Computed values

crystal  symmetry  system  experimental value  functional  remark  result
W3MoS8  Imm2  -  -  GFN1-xTB (tight binding)  -  directionally averaged hole effective mass (harmonic mean) 1.014 mₑ
Sb2GaP2As  P3m1  -  -  PET-MAD-S 1.6 (machine-learned potential)  -  V/N 30.3 Å3/atom
pyrite-type NiAs2  Pa-3  -  volume 16.01 Å³/atom (diffraction)  r2SCAN meta-GGA  -  V/N 15.8 Å3/atom
cubic gallium mononitride  -  +2.4% (001) biaxial strain, out-of-plane dimension fixed  -  DFT (PBEsol)  -  E_strained − E_unstrained 15.89 meV per atom; half-trace of the in-plane stress tensor (compression negative) 9.044 GPa
CuSn2  I4/mmm  -  -  DFT (PBE)  -  V/N 22.2 Å3/atom
Y2Bi2Se3Te3  Cm  -4.5% biaxial strain in the (100) plane  -  r2SCAN+D3(BJ)  -  directionally averaged hole effective mass (harmonic mean) 0.506 mₑ; E_strained − E_unstrained 36.72 meV per atom; half-trace of the in-plane stress tensor (compression negative) -4.367 GPa
Fe6PtNi  P4/mmm  -  -  DFT (PBEsol)  without LO-TO splitting  ω_max(Γ) 299 1/cm
ordered In0.5Ga0.5O  P-6m2  -  -  r2SCAN meta-GGA  doubtful  density of states within about 0.2 eV of the Fermi energy 0.065 states/eV per atom
InCu7O4  C2/m  -3% (100) biaxial strain, out-of-plane dimension fixed  -  MACE-MPA-0 (machine-learned potential)  -  E_strained − E_unstrained 11.42 meV per atom; half-trace of the in-plane stress tensor (compression negative) -4.571 GPa
Fe2CoNi  P4/mmm  -  -  DFT (PBEsol)  -  frequency of the lowest Γ-point optical mode (negative values denote imaginary frequencies) 189.2 1/cm
MoSeTe  P-3m1  +1% biaxial strain in the (0001) plane  -  PBE+D3(BJ)  -  frequency of the lowest Γ-point optical mode (negative values denote imaginary frequencies) 30.39 1/cm
NiPdRh4S8  F-43m  -  -  MACE-MPA-0 (machine-learned potential)  -  V/N 17.1 Å3/atom